LiLaAg4Ge4 (P4mm, #99) / DFT (PBEsol) / calculated density: 7.154 g/cm3 / mean nearest-neighbour (NN) spacing: 2.678 Å / lattice parameter a: 4.243 Å / length of lattice vector c: 11.19 Å / mean first-shell distance ⟨R⟩ for the Ag site: 2.612 Å
TiTa2Nb2N5 (R-3m, #166) / DFT (PBEsol) / calculated density: 10.76 g/cm3 / mean nearest-neighbour (NN) spacing: 2.165 Å / lattice parameter a: 3.071 Å / length of lattice vector c: 37.74 Å / mean distance d_avg of the 6 nearest atoms from the Ti site: 2.140 Å
La2YCu3O6 (C2/m, #12) / DFT (PBEsol) / calculated density: 5.389 g/cm3 / mean nearest-neighbour (NN) spacing: 1.940 Å / lattice parameter a: 6.435 Å / b lattice parameter: 11.15 Å / length of lattice vector c: 6.009 Å / lattice parameter β (conventional cell): 110.9 deg
SbO2 (Pna21) / DFT (PBEsol) / calculated density: 6.528 g/cm3 / mean nearest-neighbour (NN) spacing: 2.003 Å / lattice parameter a: 5.479 Å / b lattice parameter: 4.842 Å / length of lattice vector c: 11.79 Å / closest interatomic contact involving antimony: 1.968 Å [measured: density 6.64 g/cm³ (cervantite, synthetic), a = 5.444, b = 4.809, c = 11.769 Å (cervantite (orthorhombic), 300 K, powder XRD full-profile refinement, on the paper's own axes)]
CuCr4AlS8 (F-43m, #216) / DFT (PBE) / calculated density: 3.729 g/cm3 / mean nearest-neighbour (NN) spacing: 2.320 Å / lattice parameter a: 9.961 Å / mean distance d_avg of the 4 nearest atoms from the Al site: 2.294 Å [measured: a = 9.903 Å (cubic breathing pyrochlore (A-site ordered spinel), 25 K, powder XRD)]
hcp Mn, at 6 GPa / DFT (PBEsol) / calculated density: 9.011 g/cm3 / mean nearest-neighbour (NN) spacing: 2.420 Å / closest interatomic contact involving manganese: 2.420 Å [measured: Mn (cubic) at ambient pressure: density 7.42 g/cm³ (298 K)]
CrSi2-type WAl2 (P6_222, #180) / DFT (r2SCAN) / calculated density: 8.665 g/cm3 / mean nearest-neighbour (NN) spacing: 2.645 Å / lattice parameter a: 4.834 Å / length of lattice vector c: 6.756 Å / mean distance d_avg of the 10 nearest atoms from the Al site: 2.735 Å [measured: a = 4.742, c = 6.606 Å (X-ray diffraction)]
CdMgSe2 (Cm, #8) / DFT (PBEsol) / calculated density: 4.496 g/cm3 / mean nearest-neighbour (NN) spacing: 2.592 Å / lattice parameter a: 7.386 Å / b lattice parameter: 4.267 Å / length of lattice vector c: 6.906 Å / lattice parameter β (conventional cell): 90.00 deg
HfSiGe2 (R3m, #160) / DFT (PBEsol) / calculated density: 6.000 g/cm3 / mean nearest-neighbour (NN) spacing: 2.461 Å / lattice parameter a: 3.971 Å / length of lattice vector c: 21.39 Å / mean distance d_avg of the 4 nearest atoms from the Hf site: 2.622 Å
Al2S3 (Cc) / DFT (PBEsol) / calculated density: 2.349 g/cm3 / mean nearest-neighbour (NN) spacing: 2.226 Å / lattice parameter a: 11.16 Å / b lattice parameter: 6.404 Å / length of lattice vector c: 6.975 Å / lattice parameter β (conventional cell): 121.6 deg [measured: Al2S3 (hexagonal, P63mc): density 2.37 g/cm³]
Sc3InO6 (Pc, #7) / DFT (PBEsol) / calculated density: 4.995 g/cm3 / mean nearest-neighbour (NN) spacing: 2.075 Å / lattice parameter a: 5.364 Å / b lattice parameter: 5.499 Å / length of lattice vector c: 9.444 Å / lattice parameter β (conventional cell): 124.4 deg
MoO3 (Cmcm, #63) / rev-vdW-DF2 / calculated density: 4.697 g/cm3 / mean nearest-neighbour (NN) spacing: 1.802 Å / lattice parameter a: 3.768 Å / b lattice parameter: 14.42 Å / length of lattice vector c: 3.747 Å / closest interatomic contact involving molybdenum: 1.679 Å [measured: MoO3 (Pnma): density 4.69 g/cm³ (298 K)]
zinc-blende GaN / DFT (r2SCAN) / calculated density: 6.081 g/cm3 / mean nearest-neighbour (NN) spacing: 1.951 Å / lattice parameter a: 4.505 Å / mean distance d_avg of the 4 nearest atoms from the N site: 1.951 Å [measured: density 6.095 g/cm³ (zincblende), a = 4.51 Å (cubic)]
YRu2Si2 (I4/mmm, #139) / DFT (PBEsol) / calculated density: 7.090 g/cm3 / mean nearest-neighbour (NN) spacing: 2.515 Å / lattice parameter a: 4.138 Å / length of lattice vector c: 9.499 Å / mean distance d_avg of the 18 nearest atoms from the Y site: 3.203 Å [measured: a = 4.158, c = 9.546 Å (ThCr2Si2-type body-centered tetragonal, quoted experimental structure)]
cubic Sr2NiWO6 / DFT (r2SCAN) / calculated density: 6.937 g/cm3 / mean nearest-neighbour (NN) spacing: 2.104 Å / lattice parameter a: 7.894 Å / mean distance d_avg of the 6 nearest atoms from the Ni site: 2.028 Å [measured: Sr2NiWO6 (tetragonal double perovskite, I4/m): density 6.97 g/cm³ (powder, nanostructure, 292 K, X-ray density, nanocrystalline, 49 nm crystallites, XRD Rietveld refinement)]
PbZnTe2 (P-6m2, #187) / rev-vdW-DF2 / calculated density: 5.684 g/cm3 / mean nearest-neighbour (NN) spacing: 2.785 Å / lattice parameter a: 4.348 Å / length of lattice vector c: 18.83 Å / mean first-shell distance ⟨R⟩ for the Te site: 2.823 Å